First-principles data

Cs2PbSnI6 (P4/m) (at 2 GPa) was studied in LDA, where its cell parameter a equals 8.145 angstrom, its c-axis lattice parameter equals 6.138 angstrom, its calculated density equals 5.518 g/cm^3, its average nearest-neighbour interatomic distance equals 3.141 angstrom, its smallest first-neighbour distance of iodine equals 2.981 angstrom and its first-shell I bond distance (max.) equals 3.069 angstrom. As measured, GeSb4Te4 (trigonal) has a density of 6.507 g/cm³ (calculated from X-ray cell). GeSb4Te4 (P-3m1) was studied in rev-vdW-DF2, where its cell parameter a equals 4.316 angstrom, its c-axis lattice parameter equals 17.34 angstrom, its calculated density equals 6.355 g/cm^3 and its average nearest-neighbour interatomic distance equals 3.001 angstrom. Within PBE+D3(BJ), InGaSeS (P3m1) (at 2 GPa) is found to have a cell parameter a of 3.760 angstrom, a c-axis lattice parameter of 15.65 angstrom, a calculated density of 5.121 g/cm^3, an average nearest-neighbour interatomic distance of 2.489 angstrom, a smallest first-neighbour distance of indium of 2.501 angstrom and a first-shell In bond distance (max.) of 2.598 angstrom. As measured, unstrained Y5Si3 (Mn5Si3 type, P63/mcm) has a density of 4.46 g/cm³. As measured, unstrained Y5Si3 (P63/mcm) has a = 8.403, c = 6.303 Å. Mn5Si3-type Y5Si3 (-0.5% uniaxial strain along [0001]) was studied in r²SCAN, where its cell parameter a equals 8.460 angstrom, its c-axis lattice parameter equals 6.366 angstrom, its calculated density equals 4.450 g/cm^3, its average nearest-neighbour interatomic distance equals 2.945 angstrom, its smallest first-neighbour distance of yttrium equals 2.909 angstrom and its first-shell Y bond distance (max.) equals 3.792 angstrom. Within GGA-PBE, YVCoAu (Amm2) (at 10 GPa) is found to have a cell parameter a of 4.318 angstrom, a lattice constant b of 3.116 angstrom, a c-axis lattice parameter of 10.30 angstrom, a calculated density of 9.483 g/cm^3, an average nearest-neighbour interatomic distance of 2.470 angstrom and a smallest first-neighbour distance of vanadium of 2.290 angstrom. Within GGA-PBEsol, NbW2Mo2 (Fmmm) (-1% biaxial strain in the (100) plane) is found to have a cell parameter a of 3.185 angstrom, a lattice constant b of 4.431 angstrom, a c-axis lattice parameter of 22.21 angstrom, a calculated density of 13.83 g/cm^3, an average nearest-neighbour interatomic distance of 2.703 angstrom and a smallest first-neighbour distance of niobium of 2.728 angstrom. TiMo2NbS8 (P3m1) (-1% uniaxial strain along [1-100]) was studied in PBE+D3(BJ), where its cell parameter a equals 3.199 angstrom, its c-axis lattice parameter equals 23.83 angstrom, its calculated density equals 4.602 g/cm^3, its average nearest-neighbour interatomic distance equals 2.412 angstrom, its smallest first-neighbour distance of titanium equals 2.394 angstrom and its first-shell Ti bond distance (max.) equals 2.407 angstrom. Within GGA-PBEsol, HfTiSnSiO8 (I-4m2) is found to have a cell parameter a of 6.497 angstrom, a c-axis lattice parameter of 6.441 angstrom, a calculated density of 6.121 g/cm^3, an average nearest-neighbour interatomic distance of 1.818 angstrom, a smallest first-neighbour distance of oxygen of 1.638 angstrom and a first-shell O bond distance (max.) of 1.924 angstrom. Within PBE+U, TbGdFe8B2 (P6/mmm) is found to have a cell parameter a of 5.076 angstrom and a c-axis lattice parameter of 7.041 angstrom. ZnSnO3 (R32) (at 5 GPa) was studied in GGA-PBEsol, where its cell parameter a equals 5.229 angstrom, its c-axis lattice parameter equals 14.04 angstrom, its calculated density equals 6.958 g/cm^3 and its average nearest-neighbour interatomic distance equals 2.012 angstrom. Pt4GeSi3 (Pm) was studied in GGA-PBEsol, where its cell parameter a equals 5.630 angstrom, its lattice constant b equals 3.619 angstrom, its c-axis lattice parameter equals 5.978 angstrom, its calculated density equals 12.78 g/cm^3, its average nearest-neighbour interatomic distance equals 2.431 angstrom and its interaxial angle β in the conventional cell equals 90.14 degrees. NiPt (P2) (+0.8% uniaxial strain along [001]) was studied in GGA-PBE, where its cell parameter a equals 4.583 angstrom, its lattice constant b equals 5.359 angstrom, its c-axis lattice parameter equals 4.667 angstrom, its calculated density equals 15.57 g/cm^3, its average nearest-neighbour interatomic distance equals 2.619 angstrom and its smallest first-neighbour distance of nickel equals 2.602 angstrom. Within GGA-PBE, a 2D slab of CoC2N2S2 (+1.5% uniaxial strain in its plane, at right angles to a shortest lattice vector) is found to have a cell parameter a of 3.642 angstrom, a lattice constant b of 10.42 angstrom, an average nearest-neighbour interatomic distance of 1.411 angstrom, a thickness between the outermost atoms of 2.903 angstrom, a smallest first-neighbour distance of nitrogen of 1.177 angstrom and a first-shell N bond distance (max.) of 1.177 angstrom. Within GGA-PBEsol, CdZn5SeTe5 (P3m1) (+2.4% biaxial strain in the (11-20) plane) is found to have a cell parameter a of 4.332 angstrom, a c-axis lattice parameter of 21.71 angstrom, a calculated density of 5.560 g/cm^3, an average nearest-neighbour interatomic distance of 2.621 angstrom, a smallest first-neighbour distance of cadmium of 2.768 angstrom and a first-shell Cd bond distance (max.) of 2.831 angstrom. A 2D slab of Bi5SbSeTe8 was studied in r²SCAN, where its cell parameter a equals 4.353 angstrom, its lattice constant b equals 22.64 angstrom, its average nearest-neighbour interatomic distance equals 3.065 angstrom, its thickness between the outermost atoms equals 7.521 angstrom, its smallest first-neighbour distance of bismuth equals 3.049 angstrom and its first-shell Bi bond distance (max.) equals 3.254 angstrom. TaMoCuAl5 (P4/mmm) (-3% biaxial strain in the (001) plane) was studied in r²SCAN, where its cell parameter a equals 3.673 angstrom, its c-axis lattice parameter equals 8.472 angstrom, its calculated density equals 6.908 g/cm^3, its average nearest-neighbour interatomic distance equals 2.597 angstrom, its smallest first-neighbour distance of tantalum equals 2.597 angstrom and its first-shell Ta bond distance (max.) equals 2.895 angstrom.